Computed values

WC run on Na2AuCoO4 [Cm] finished: net magnetic moment = 0.00 μB/atom
hybrid DFT (HSE06) run on VCsSSe₂ [P-1, triclinic] finished: net magnetic moment = 0.20 μB/atom
DFT-LDA run on NbMnTe4 [P2/m] finished: net magnetic moment = 0.57 μB/atom
DFT (PBEsol) run on GaCo₂Y₃ [P4/mmm, tetragonal], -2.25% equibiaxial strain in (001) finished: net magnetic moment = 0.16 μB/atom
DFT (r2SCAN) run on CoPt₂W [Cmmm, orthorhombic] finished: net magnetic moment = 0.61 μB/atom
DFT-LDA run on Al₂Co₅La [I4/mmm, tetragonal] finished: net magnetic moment = 0.26 μB/atom
PBEsol+SOC run on InV₃ [Pm-3n, cubic], lattice fixed to that of Ta₃In finished: net magnetic moment = 0.48 μB/atom
r2SCAN+rVV10 run on NiMnCo₂B₂ [Fmm2, orthorhombic], sheared by +1.5% between the [001] and [100] axes finished: net magnetic moment = 1.08 μB/atom
mBEEF run on Au₂Ti [I4/mmm, tetragonal], ε_biax = +2.4% in the (100) plane, all other strains zero finished: net magnetic moment = 0.21 μB/atom
DFT-LDA run on Ba2LaRuO6 [R-3], +1.5% biaxial strain in the (0001) plane, other dimensions held (remark: not the ground state) finished: net magnetic moment = 0.29 μB/atom
rVV10 run on VMgBr₄ [P2/m, monoclinic] finished: net magnetic moment = 0.50 μB/atom
r2SCAN+SOC run on Ni2PtMn [P4/mmm] finished: net magnetic moment = 1.35 μB/atom
PBEsol+SOC run on CoRh₂Hf [P4/mmm, tetragonal] finished: net magnetic moment = 0.49 μB/atom
hybrid DFT (HSE06) run on NiCaO₂ [Cmcm, orthorhombic] finished: net magnetic moment = 0.00 μB/atom
DFT (r2SCAN) run on MnAg2 [P4/nmm], on the lattice of TiAg2 finished: net magnetic moment = 1.33 μB/atom
r2SCAN-L run on VMnIrNi [Pmmm] (remark: doubtful) finished: net magnetic moment = 0.53 μB/atom
WC run on PuCl3 [P63/m], +4.5% biaxial strain in the (0001) plane finished: net magnetic moment = 1.25 μB/atom
WC run on RhIr₂Fe [I-4m2, tetragonal], 4 GPa finished: net magnetic moment = 0.70 μB/atom
PBEsol+SOC run on MnFr₂I₂Cl₄ [I4/mmm, tetragonal], +1% equibiaxial strain in (001) finished: net magnetic moment = 0.34 μB/atom
r2SCAN+rVV10 run on Cr₂SrC₂ [I4/mmm, tetragonal], -0.5% equibiaxial strain in (001) finished: net magnetic moment = 0.74 μB/atom
r2SCAN+rVV10 run on AuFe₄Zr [F-43m, cubic], ε_biax = -1.5% in the (001) plane, all other strains zero finished: net magnetic moment = 1.52 μB/atom
r2SCAN+rVV10 run on IrZnF₆ [R-3, rhombohedral] finished: net magnetic moment = 0.12 μB/atom
DFT (r2SCAN) run on AlGa₂AgGd [I-4m2, tetragonal] finished: net magnetic moment = 1.43 μB/atom
LDA+U+SOC run on MoCs₂OF₅ [I4mm, tetragonal] finished: net magnetic moment = 0.11 μB/atom
DFT-LDA run on CoLuPO [P4/nmm, tetragonal], +0.75% equibiaxial strain in (001) finished: net magnetic moment = 0.11 μB/atom
HISS run on L12 GaNi₃ finished: net magnetic moment = 0.32 μB/atom; vs experimental value: GaNi3 (Pm-3m): saturation moment per atom 0.029 μB (doped with 0.1 at.% Fe; printed per Fe atom, magnetization)
DFT (r2SCAN) run on CoNiTe2O2 [P4mm] finished: net magnetic moment = 0.17 μB/atom
DFT-LDA run on Mn₂As [P4/nmm, tetragonal], uniaxial [100] strain of +2% finished: net magnetic moment = 1.79 μB/atom
hybrid DFT (HSE06) run on GdOBr [P4/nmm, tetragonal] finished: net magnetic moment = 2.33 μB/atom
mBEEF run on Fe₂CrCSn [P4/mmm, tetragonal], uniaxial ε_[001] = +3%, ε⊥ = 0 finished: net magnetic moment = 1.39 μB/atom
r2SCAN+rVV10 run on NiVC [P-62m, hexagonal] finished: net magnetic moment = 0.18 μB/atom
OFR2 run on cubic FeBaO₃, 6 GPa finished: net magnetic moment = 0.70 μB/atom; vs experimental value: FeBaO3 (cubic perovskite, Pm-3m) at ambient pressure: saturation moment per atom 0.7 μB (powder, in a saturating field, magnetisation)